Within PBE+SOC, a 2D form of ZnSnS<sub>2</sub> (remark: doubtful: it includes the strain energy of another functional's geometry) is found to have a ΔH<sub>f</sub> of -0.46 eV per atom.

In experiments on PtSi (Pnma), the volume is 14.95 Å³/atom (diffraction). MnP-type PtSi was studied in DFT (PBE), where its volume per atom equals 15.4 Å3/atom.

As measured, InGaO3 (P63/mmc) has a volume of 11.42 Å³/atom (diffraction). InGaO3 [P63/mmc] was studied in DFT (PBEsol), where its volume per atom equals 11.5 Å3/atom.

As measured, Ni (Fm-3m) has a C12 of 147.3 GPa (cubic, single crystal, 298 K), a C44 of 122 GPa (single crystal, 298 K, zero magnetic field), an ordered moment of 0.62 μB (for Ni, neutron scattering), a Poisson's ratio of 0.31 (fcc, 298 K), a longitudinal speed of sound of 6.04 km/s (polycrystal, 295 K) and a transverse speed of sound of 3 km/s (polycrystal, 295 K). Within DFT (PBEsol), Ni is found to have a C12 of 183.3 GPa, a C44 of 149.0 GPa, a largest local spin magnetic moment μ<sub>spin</sub> of 0.628 μ_B, a ν<sub>H</sub> of 0.296, a polycrystalline longitudinal sound velocity of 6.284 km s⁻¹ and a polycrystalline transverse sound velocity of 3.384 km s⁻¹.

monoclinic GaAlS<sub>3</sub> [C2/m, monoclinic] was studied in MACE-MPA-0+D3(BJ) (machine-learned potential), where its ΔH<sub>f</sub> equals -0.97 eV per atom.

orthorhombic NiVAlO<sub>4</sub> [Imma, orthorhombic] was studied in PBE+U, where its lattice constant a equals 5.780 Å, its lattice parameter b equals 6.049 Å and its unit cell dimension c equals 8.345 Å.

When LaNbO4 (C2/c) is measured, the volume is 13.95 Å³/atom (diffraction). Within DFT (PBE), scheelite LaNbO<sub>4</sub> is found to have a volume per atom of 14.4 Å3/atom.

Within DFT (PBE), BaCaSi4 [P2/m] (+1% uniaxial strain along [010]) is found to have a calculated band gap of 0.00 eV.

Within DFT (PBE), a 2D form of ZrReSe<sub>4</sub> is found to have a work function Φ of 5.33 eV.

Within r2SCAN meta-GGA, PdAg3 [I4/mmm] (+3% uniaxial strain along [001]) is found to have a mean density of states in a window of roughly ±0.2 eV centred on E<sub>F</sub> of 0.277 states/eV per atom and a mean magnitude of the group velocity on the Fermi surface of 10.66 10⁵ m/s.

When WSe2 (P63/mmc) is measured, the volume is 20.26 Å³/atom (diffraction). Within DFT-LDA, 2H-WSe<sub>2</sub> is found to have a volume per atom of 19.5 Å3/atom.

Experimentally, unstrained YTaO4 (P2/c) has a volume of 12.21 Å³/atom (diffraction). M'-YTaO4 [P2/c] (-0.8% biaxial strain in the (001) plane) was studied in DFT (PBE), where its volume per atom equals 12.5 Å3/atom.

As measured, LaMg (Pm-3m) has a volume of 31.29 Å³/atom (diffraction). Within PBEsol+D3(BJ), B2 LaMg is found to have a volume per atom of 28.1 Å3/atom.

Within DFT (PBE), scheelite-type HfGeO<sub>4</sub> (remark: doubtful) is found to have a directional harmonic mean hole mass ⟨1/m<sub>h</sub>*⟩⁻¹ of 1.446 m₀.

Within GW (G0W0 from PBE), orthorhombic ordered Ge<sub>0.5</sub>Si<sub>0.5</sub>O<sub>2</sub> [Cmmm, orthorhombic] is found to have a calculated band gap of 4.94 eV.

trigonal Ge<sub>2</sub>Ga<sub>2</sub>Te<sub>5</sub> [P-3m1, trigonal] ((0001) biaxial strain, ε<sub>∥</sub> = +3%, ε<sub>⊥</sub> = 0) was studied in DFT-LDA, where its mean density of states in a window of roughly ±0.2 eV centred on E<sub>F</sub> equals 0.374 states/eV per atom.

Within PBE+D3(BJ), HfSnO4 [P-3m1] is found to have a crystallographic density D<sub>x</sub> of 7.215 g cm⁻³, an average nearest-neighbour interatomic distance of 2.110 Å, a lattice constant a of 3.227 Å, a unit cell dimension c of 9.218 Å and an average nearest-neighbor distance at the 3-coordinate O site of 2.110 Å.

Within PET-OMat-S (machine-learned potential), rhombohedral ZrSi<sub>4</sub>C<sub>5</sub> [R3m, rhombohedral] is found to have a volume per atom of 11.6 Å3/atom.

Within DFT (PBE), GaAlPSb [Pmm2] (remark: without LO-TO splitting) is found to have a top zone-centre optical mode of 379 cm^-1.

Within DFT (PBE), cubic NbZn<sub>2</sub> [Fd-3m, cubic] is found to have a bulk elastic modulus of 142 GPa.

Experiment gives Mn2AlB2 (Cmmm) a volume of 9.35 Å³/atom (diffraction). Mn<sub>2</sub>AlB<sub>2</sub> MAB phase was studied in DFT (PBE), where its volume per atom equals 9.1 Å3/atom.

Within DFT (PBEsol), WC-type TaC is found to have a mean density of states in a window of roughly ±0.2 eV centred on E<sub>F</sub> of 0.810 states/eV per atom and a mean magnitude of the group velocity on the Fermi surface of 3.760 10⁵ m/s.

monoclinic ordered ZnSi<sub>0.5</sub>Ge<sub>0.5</sub>As<sub>2</sub> [Pc, monoclinic] was studied in DFT-LDA, where its ΔH<sub>f</sub> equals -0.14 eV per atom.

orthorhombic MnPtNi<sub>2</sub> [Cmmm, orthorhombic] was studied in PET-OMat-S (machine-learned potential) (remark: not the ground state), where its volume per atom equals 12.8 Å3/atom.